Computed values

Q: What does DFT (PBE) give for CuFeCoAu (Pmm2, no. 25) (ε_biax = +0.8% in the (001) plane)?
A: The volume is 13.5 Å³ per atom.

Task: estimate the SevenNet-l3i5 (machine-learned potential) result for TiBrCl (P4/nmm, no. 129).
Answer: volume 23.2 Å³ per atom

Task: estimate the DFT (PBE) result for Cd3S2Se (P3m1, no. 156).
Answer: volume 27.5 Å³ per atom

Q: What does DFT (PBE) give for Sr2HfSnO6 (Fm-3m)?
A: The volume is 14.1 Å³ per atom.

Task: estimate the DFT (r2SCAN) result for BaSr2Nb3O9 (P4/mmm, no. 123).
Answer: volume 13.4 Å³ per atom

Task: estimate the optB88-vdW result for cubic gallium nitride (ε_biax = +2% in the (001) plane).
Answer: volume 12.1 Å³ per atom
In experiments on unstrained GaN (P63mc), the volume is 11.52 Å³/atom (diffraction).

Task: estimate the DFT (PBEsol) result for SnGeSi2O8 (C2, no. 5) (ε_biax = +2.4% in the (001) plane).
Answer: volume 16.0 Å³ per atom

Task: estimate the MACE-MPA-0 (machine-learned potential) result for GeCTe4 (Cc, no. 9).
Answer: volume 33.2 Å³ per atom

Task: estimate the DFT (PBEsol) result for Co3NiSi4 (R3).
Answer: volume 10.7 Å³ per atom

Q: What does GFN1-xTB (tight binding) give for Co2PtNiSi4 (Pm, no. 6) (remark: doubtful: it relaxed to a cell whose proportions differ from the given one's by over 8%)?
A: The volume is 13.7 Å³ per atom.

Task: estimate the SevenNet-0 (machine-learned potential) result for Ag3AsS3 (C2/c).
Answer: volume 22.8 Å³ per atom
As measured, Ag3AsS3 (C2/c) has a volume of 21.45 Å³/atom (diffraction).

Q: What does PBE+U give for BaPbSn2O6 (Pmm2, no. 25)?
A: The volume is 14.9 Å³ per atom.